Computed values

Crystal; Symmetry; System; experiment; Method; Remark; Result
AgLiWO4; I-4; -; -; HSE06; -; computed smallest direct gap 5.003 eV
CSi5; C222; (010)-plane biaxial strain: +4.5%; -; M05-2X; -; computed smallest direct gap 2.313 eV
NOCl; Pnma; at 3 GPa; -; r²SCANh; -; computed smallest direct gap 2.706 eV
Na2HgSiS3Se; Cm; -; -; GW (G₀W₀@PBE); -; computed smallest direct gap 2.867 eV
Ba3ZnN2O; P4/mmm; -; -; B1WC; -; computed smallest direct gap 1.372 eV
C12H8AgN5O3; C2; at 3 GPa; -; DD-r²SCANH; -; computed smallest direct gap 4.528 eV
high quartz (SiO2); -; -; SiO2 (P42/mnm): optical gap = 8.75 eV (single crystal, 290 K, optical absorption threshold); SCAN+rVV10; -; computed smallest direct gap 6.349 eV
Sr2TaNO3; Immm; at 6 GPa; -; M11; -; computed smallest direct gap 7.034 eV
α-SnSe; -; -0.75% uniaxial strain parallel to [001]; unstrained SnSe (Pnma): smallest direct gap = 1.3 eV (bulk); HSE06; -; computed smallest direct gap 1.394 eV
Ge6SnSe8; R-3; -; -; HSE06; -; computed smallest direct gap 0.945 eV
MgAg2GeS4; I-42m; -; -; HSE06; -; computed smallest direct gap 2.079 eV
Ga5N2P2As; Imm2; +2% uniaxial strain parallel to [010]; -; WC; -; computed smallest direct gap 0.486 eV
ordered In0.5Ga0.5P; P3m1; (0001)-plane biaxial strain: -4.5%; unstrained In0.5Ga0.5P (alloy, F-43m): band gap = 1.9 eV (295 K); LDA; -; computed smallest direct gap 0.480 eV
MgGa2O4; Cmce; -; -; PBEsol; -; computed smallest direct gap 1.870 eV
ordered InP0.6Sb0.4; Imm2; (001)-plane biaxial strain: +1.5%; -; HSE06; -; computed smallest direct gap 0.287 eV
FeO4; I-42m; cell parameters taken from RuO4; -; evGW0@r²SCAN; -; computed smallest direct gap 5.127 eV
β-GaS; P63/mmc; +2.25% shear strain between [11-20] and [1-100]; unstrained GaS (P63/mmc): smallest direct gap = 3.05 eV; LC-ωPBE; -; computed smallest direct gap 7.718 eV
Sr4Zr3O10; I4/mmm; ε = +3% along [100], all other strain components zero; -; LDA; -; computed smallest direct gap 3.275 eV
C2H4N2Se2; P21/c; at 2 GPa; -; rVV10; -; computed smallest direct gap 1.476 eV
Fr2TiH6; P-3m1; cell parameters taken from Fr2HfH6; -; RS-DDH; -; computed smallest direct gap 3.847 eV
Y2Si2O7; C2/m; cell parameters taken from La2Si2O7; -; PBEsol; -; computed smallest direct gap 4.234 eV
CsCuSe; P63/mmc; cell parameters taken from TlCuSe; -; WC; -; computed smallest direct gap 1.019 eV
ZrSiC2; P3m1; +2% biaxial strain in the (0001) plane; -; PBEsol; -; computed smallest direct gap 0.583 eV
BaSr3Ca4Bi4S2; Amm2; -; -; HLE16; -; computed smallest direct gap 1.281 eV
Sc2CdS4; Fd-3m; -; optical gap = 2.3 eV (spinel, optical absorption); HSE06; -; computed smallest direct gap 1.968 eV
NaAgI6; P-1; biaxially strained by +1.5% in the (001) plane, cell otherwise fixed; -; AM05; doubtful: it relaxed to a cell whose proportions differ from the given one's by over 8%; computed smallest direct gap 0.356 eV
YZrNO2; I212121; at 8 GPa; -; vdW-DF-cx; -; computed smallest direct gap 2.654 eV
SnMgSSe; -; sheet, +0.75% biaxial strain in its plane; -; WC; -; computed smallest direct gap 1.656 eV
HfTiFe3Sb2; R3m; -; -; HSE06; -; "computed smallest direct gap 1.831 eV; median energy of optical transitions 3.769 eV"
Na6Fe2O5; Cm; -; -; PBEsol; -; computed smallest direct gap 1.077 eV
BSb; P42/mnm; -; -; r2SCAN; -; computed smallest direct gap 0.911 eV
C12H12N2Te2; P-1; at 1.5 GPa; -; B3PW91; -; computed smallest direct gap 2.514 eV